{"compound": "strontium carbonate (SrCO3)", "space_group": "No. 160", "system": "-1.5% biaxial strain in the (11-20) plane", "experiment": "unstrained SrCO3 (Pnma): volume = 12.95 Å³/atom (diffraction)", "method": "MACE-MPA-0 (machine-learned potential)", "volume per atom [A^3/atom]": 13.4}
{"compound": "AgAuBr4", "space_group": "C2/c", "method": "r2SCAN+D3(BJ)", "volume per atom [A^3/atom]": 27.8}
{"compound": "K2HfWO6", "space_group": "No. 225", "method": "DFT-LDA", "volume per atom [A^3/atom]": 12.5}
{"compound": "BaSr3Ca2O6", "space_group": "No. 12", "method": "DFT-LDA", "volume per atom [A^3/atom]": 16.0}
{"compound": "BiSbP2S2", "space_group": "No. 1", "method": "rVV10", "volume per atom [A^3/atom]": 27.4}
{"compound": "rocksalt magnesium selenide", "method": "DFT-LDA", "volume per atom [A^3/atom]": 19.6}
{"compound": "indium monoantimonide-IV", "space_group": "No. 63", "system": "+2.4% uniaxial strain along [001]", "experiment": "unstrained InSb (F-43m): volume = 34.12 Å³/atom (diffraction)", "method": "AM05", "volume per atom [A^3/atom]": 27.5}
{"compound": "rhombohedral tetraaluminium tricarbide", "space_group": "No. 166", "experiment": "volume = 11.42 Å³/atom (diffraction)", "method": "PET-OMAD-S (machine-learned potential)", "volume per atom [A^3/atom]": 11.5}
{"compound": "YFeB", "space_group": "No. 129", "method": "r²SCAN", "volume per atom [A^3/atom]": 15.9}
{"compound": "BaHfN2", "space_group": "No. 122", "method": "OFR2", "volume per atom [A^3/atom]": 18.7}
{"compound": "Sr2As2O2Te3", "space_group": "No. 12", "method": "HISS", "volume per atom [A^3/atom]": 25.4}
{"compound": "CSe2", "space_group": "Cmce", "system": "at 6 GPa", "method": "SCAN+rVV10", "volume per atom [A^3/atom]": 20.9}
{"compound": "TaPtCu4", "space_group": "No. 216", "method": "TM", "volume per atom [A^3/atom]": 12.7}
{"compound": "ZnCuSb2", "space_group": "No. 38", "method": "r²SCAN", "volume per atom [A^3/atom]": 22.2}
{"compound": "Li2CdSn", "space_group": "F-43m", "method": "HISS", "volume per atom [A^3/atom]": 19.3}
{"compound": "LuTi2InC", "space_group": "No. 123", "method": "GGA-PBEsol", "volume per atom [A^3/atom]": 16.7}